{"compound": "cesium gallium cadmium bromide CsGaCdBr6", "space_group": "No. 149", "method": "PBEsol", "remark": "without LO-TO splitting", "ω_max(Γ) [1/cm]": 201}
{"compound": "intermetallic Ca2PtSn", "space_group": "No. 123", "method": "PET-OMAD-S (machine-learned potential)", "ΔHf [eV/atom]": -0.75}
{"compound": "intermetallic MgYAg2", "space_group": "No. 225", "method": "OFR2", "density of states N(E) averaged over approximately EF ± 0.2 eV [states/eV per atom]": 0.722, "mean Fermi velocity ⟨vF⟩ [10⁵ m/s]": 5.107}
{"compound": "SrMg2P2", "space_group": "P-3m1", "method": "PBEsol", "computed smallest direct gap [eV]": 2.181}
{"compound": "BaCu2Ga2", "space_group": "I4/mmm", "method": "vdW-DF2", "density of states N(E) averaged over approximately EF ± 0.2 eV [states/eV per atom]": 0.619}
{"compound": "Y3NbN4", "space_group": "Cmmm", "method": "vdW-DF3-opt1", "ΔHf [eV/atom]": -1.83}
{"compound": "W2SO5", "space_group": "P4mm", "system": "+1.5% biaxial strain in the (110) plane, other dimensions held", "method": "r2SCAN+rVV10", "remark": "doubtful: it relaxed to a cell whose proportions differ from the given one's by over 8%", "computed smallest direct gap [eV]": 0.950}
{"compound": "Ga4CdP4Se", "space_group": "No. 160", "system": "+0.5% axial strain in the [0001] direction", "method": "r²SCAN", "mean transverse strain ε_trans [%]": -0.101}
{"compound": "rock salt PbTe", "space_group": "No. 225", "expt.": "longitudinal speed of sound = 2900 m/s, or 2.9 km/s (NaCl type), transverse speed of sound = 1610 m/s (300 K, ultrasonic pulse-echo), Debye temperature = 176.9 K (from elastic constants, ultrasonic pulse echo)", "method": "PET-OMAD-S (machine-learned potential)", "polycrystalline longitudinal sound velocity [km s⁻¹]": 2.816, "vt (polycrystal) [km s⁻¹]": 1.543, "θD from elastic constants [K]": 159.0}
{"compound": "intermetallic Ti3IrCuIn3", "space_group": "No. 174", "method": "PBEsol", "K0 [GPa]": 124}
{"compound": "scandium gallium aluminum nitride ScGaAl2N4", "space_group": "No. 25", "system": "ε_biax = +4.5% in the (001) plane, all other strains zero", "method": "r²SCAN", "mean nearest-neighbor separation [angstrom]": 1.992, "shortest bond length from Al to its first coordination sphere [angstrom]": 1.968, "longest Al bond length in the first coordination shell [angstrom]": 1.978}
{"compound": "intermetallic AgSn", "space_group": "No. 129", "method": "HSE06", "density of states N(E) averaged over approximately EF ± 0.2 eV [states/eV per atom]": 0.331}
{"compound": "beryllium zinc selenide BeZnSe2", "space_group": "No. 122", "method": "r²SCAN", "volume per atom [Å3/atom]": 19.8}
{"compound": "SnSiAs2", "space_group": "No. 122", "method": "PBEsol", "remark": "without LO-TO splitting", "ω_max(Γ) [1/cm]": 389}
{"compound": "SrTiN2", "space_group": "P4/nmm", "method": "PET-OMat-S (machine-learned potential)", "volume per atom [Å3/atom]": 14.8}
{"compound": "lithium rhodium nickel carbide LiRh2NiC", "space_group": "No. 123", "method": "HSE06", "volume per atom [Å3/atom]": 11.7}
{"compound": "Tl2WCl6", "space_group": "Fm-3m", "method": "PBEsol", "volume per atom [Å3/atom]": 25.1}
{"compound": "Ge2Si", "space_group": "No. 44", "method": "r²SCAN", "remark": "without LO-TO splitting", "ω_max(Γ) [1/cm]": 409}
{"compound": "hafnium zirconium carbide Hf2ZrC3", "space_group": "No. 139", "method": "r²SCAN", "a-axis length [angstrom]": 3.298, "unit-cell parameter c [angstrom]": 13.99, "ρ_calc [g/cm³]": 10.56, "mean nearest-neighbor separation [angstrom]": 2.318}
{"compound": "Cd2HgZnS4", "space_group": "P3m1", "method": "HSE06", "computed smallest direct gap [eV]": 1.620}
{"compound": "rubidium selenide RbSe", "space_group": "No. 187", "method": "r²SCAN", "remark": "without LO-TO splitting", "ω_max(Γ) [1/cm]": 247}
{"compound": "intermetallic TiRh2Ni", "space_group": "No. 123", "method": "AM05", "volume per atom [Å3/atom]": 12.9}
{"compound": "CuNCO", "space_group": "No. 63", "method": "rVV10", "volume per atom [Å3/atom]": 13.3}
{"compound": "Mg3Cu3Ge", "space_group": "R-3m", "method": "HSE06", "ΔHf [eV/atom]": 0.00}